hexagonal CaFe3Si2 in P6/mmm, hexagonal
functional: r²SCAN
calculated band gap: 0.00 eV

Sb2TeI in R-3m
functional: HSE
calculated band gap: 0.50 eV

rhombohedral Rb2KAmCl6 in R-3m, rhombohedral
functional: HSE
calculated band gap: 3.07 eV

orthorhombic Ho3Ag4Sn4 in Immm, orthorhombic
functional: r²SCAN
remark: 4f levels left out
calculated band gap: 0.00 eV

monoclinic C6H10Br2Cl2CuN8 in P21/c, monoclinic
functional: r2SCAN+rVV10
calculated band gap: 0.99 eV

trigonal CaLaOsO6 in P312, trigonal
functional: HSE
calculated band gap: 0.68 eV

monoclinic Ca2HfSnO6 in P21/c, monoclinic
functional: HSE
calculated band gap: 6.12 eV

triclinic CsPBr3 in P-1, triclinic
functional: HSE
calculated band gap: 2.61 eV

cubic Sc7Sb in Fm-3m, cubic
functional: r²SCAN
calculated band gap: 0.00 eV

triclinic Cs4PoO4 in P-1, triclinic
functional: HSE
calculated band gap: 3.25 eV

rhombohedral Sc4AgGa2Al in R-3m, rhombohedral
functional: r²SCAN
calculated band gap: 0.00 eV

Fe3(P2O7)2 in P21/c
functional: HSE
calculated band gap: 1.51 eV

Y2Pt4CuP3 in P-4m2
functional: r²SCAN
calculated band gap: 0.00 eV

tetragonal Fr2NiF5 in P4/mmm, tetragonal
functional: HSE
calculated band gap: 3.61 eV

monoclinic Tb2Rh3Si5 in C2/c, monoclinic
functional: r²SCAN
remark: 4f levels left out
calculated band gap: 0.00 eV

Sr3(AsO4)2 in R-3m
functional: HSE
calculated band gap: 6.15 eV

triclinic C22H30N12NiO8 in P-1, triclinic
functional: HSE
calculated band gap: 4.13 eV

BaAgSb in R3m
functional: r2SCAN+rVV10
calculated band gap: 0.15 eV

monoclinic CsAu(IO3)4 in C2, monoclinic
functional: HSE
calculated band gap: 3.71 eV
experiment: band gap = 2.6 eV

Sr5AuIn4 in P4/mmm
functional: r²SCAN
calculated band gap: 0.00 eV

orthorhombic KLiTiO3 in Cmcm, orthorhombic
functional: HSE
calculated band gap: 5.17 eV

orthorhombic La2ZnO4 in Pnma, orthorhombic
functional: HSE
calculated band gap: 4.36 eV

monoclinic C6H4Cl2MnN2 in P21/c, monoclinic
functional: HSE
calculated band gap: 3.42 eV

PbCrO4 in P21/c
functional: HSE
calculated band gap: 2.85 eV
experiment: band gap = 2.3 eV (monazite, monoclinic P21/n, optical absorption)